Formula, Symmetry, Method, Result, measured
bismuth, "I-43d, #220", "r2SCAN+rVV10, harmonic", "frequency of the lowest-lying optic mode at the Brillouin-zone centre (r²SCAN, imaginary taken as negative) 8 cm^-1; highest Γ-point phonon frequency without LO-TO splitting (r2SCAN) 77 cm^-1; lowest wavenumber of the cell-doubling phonons calculated with r2SCAN (negative if imaginary) 22 cm^-1; largest imaginary phonon frequency (r2SCAN, given as negative, 0 if none) 0 cm^-1; maximum phonon energy ħω_max (r²SCAN) 87 cm^-1; mean vibrational frequency from the r²SCAN functional 49 cm^-1", "Bi (phase not stated): highest zone-centre phonon = 97 cm⁻¹ (single crystal, A1g mode, Raman spectroscopy)"
magnesium titanium nitride (Mg6Ti8N7), "P-3m1, #164", "r2SCAN, harmonic", "frequency of the lowest-lying optic mode at the Brillouin-zone centre (r²SCAN, imaginary taken as negative) 42 cm^-1; highest Γ-point phonon frequency without LO-TO splitting (r2SCAN) 596 cm^-1; lowest wavenumber of the cell-doubling phonons calculated with r2SCAN (negative if imaginary) 14 cm^-1; largest imaginary phonon frequency (r2SCAN, given as negative, 0 if none) 0 cm^-1; maximum phonon energy ħω_max (r²SCAN) 597 cm^-1; mean vibrational frequency from the r²SCAN functional 331 cm^-1", -
PbF2, P-62m, "r2SCAN, harmonic", "frequency of the lowest-lying optic mode at the Brillouin-zone centre (r²SCAN, imaginary taken as negative) -62 cm^-1; highest Γ-point phonon frequency without LO-TO splitting (r2SCAN) 366 cm^-1; lowest wavenumber of the cell-doubling phonons calculated with r2SCAN (negative if imaginary) -115 cm^-1; largest imaginary phonon frequency (r2SCAN, given as negative, 0 if none) -115 cm^-1; maximum phonon energy ħω_max (r²SCAN) 367 cm^-1", "PbF2 (Fm-3m): highest zone-centre phonon = 257 cm⁻¹ (300 K, Raman scattering)"
germanium disulfide, "C2/c, #15", "r2SCAN+rVV10, harmonic", "frequency of the lowest-lying optic mode at the Brillouin-zone centre (r²SCAN, imaginary taken as negative) 26 cm^-1; highest Γ-point phonon frequency without LO-TO splitting (r2SCAN) 481 cm^-1; lowest wavenumber of the cell-doubling phonons calculated with r2SCAN (negative if imaginary) -22 cm^-1; largest imaginary phonon frequency (r2SCAN, given as negative, 0 if none) -22 cm^-1; maximum phonon energy ħω_max (r²SCAN) 481 cm^-1", -
Ti5CN4, I4/m, "r2SCAN, harmonic", "frequency of the lowest-lying optic mode at the Brillouin-zone centre (r²SCAN, imaginary taken as negative) 218 cm^-1; highest Γ-point phonon frequency without LO-TO splitting (r2SCAN) 655 cm^-1; lowest wavenumber of the cell-doubling phonons calculated with r2SCAN (negative if imaginary) 166 cm^-1; largest imaginary phonon frequency (r2SCAN, given as negative, 0 if none) 0 cm^-1; maximum phonon energy ħω_max (r²SCAN) 676 cm^-1; mean vibrational frequency from the r²SCAN functional 406 cm^-1", -
LiBe4H5(BH4)4, "P-4, #81", "r2SCAN, harmonic", "frequency of the lowest-lying optic mode at the Brillouin-zone centre (r²SCAN, imaginary taken as negative) 51 cm^-1; highest Γ-point phonon frequency without LO-TO splitting (r2SCAN) 2604 cm^-1; lowest wavenumber of the cell-doubling phonons calculated with r2SCAN (negative if imaginary) 15 cm^-1; largest imaginary phonon frequency (r2SCAN, given as negative, 0 if none) 0 cm^-1; maximum phonon energy ħω_max (r²SCAN) 2605 cm^-1; mean vibrational frequency from the r²SCAN functional 1072 cm^-1", -
calcium ruthenium hydride (Ca2RuH6), "Fm-3m, #225", "r2SCAN, harmonic", "frequency of the lowest-lying optic mode at the Brillouin-zone centre (r²SCAN, imaginary taken as negative) 185 cm^-1; highest Γ-point phonon frequency without LO-TO splitting (r2SCAN) 1858 cm^-1; lowest wavenumber of the cell-doubling phonons calculated with r2SCAN (negative if imaginary) 109 cm^-1; largest imaginary phonon frequency (r2SCAN, given as negative, 0 if none) 0 cm^-1; maximum phonon energy ħω_max (r²SCAN) 1859 cm^-1; mean vibrational frequency from the r²SCAN functional 778 cm^-1", -
calcium carbide, "P2, #3", "r2SCAN, harmonic", "frequency of the lowest-lying optic mode at the Brillouin-zone centre (r²SCAN, imaginary taken as negative) 112 cm^-1; highest Γ-point phonon frequency without LO-TO splitting (r2SCAN) 1876 cm^-1; lowest wavenumber of the cell-doubling phonons calculated with r2SCAN (negative if imaginary) 37 cm^-1; largest imaginary phonon frequency (r2SCAN, given as negative, 0 if none) 0 cm^-1; maximum phonon energy ħω_max (r²SCAN) 1949 cm^-1; mean vibrational frequency from the r²SCAN functional 495 cm^-1", CaC2 (I4/mmm): highest zone-centre phonon = 1860 cm⁻¹ (powder)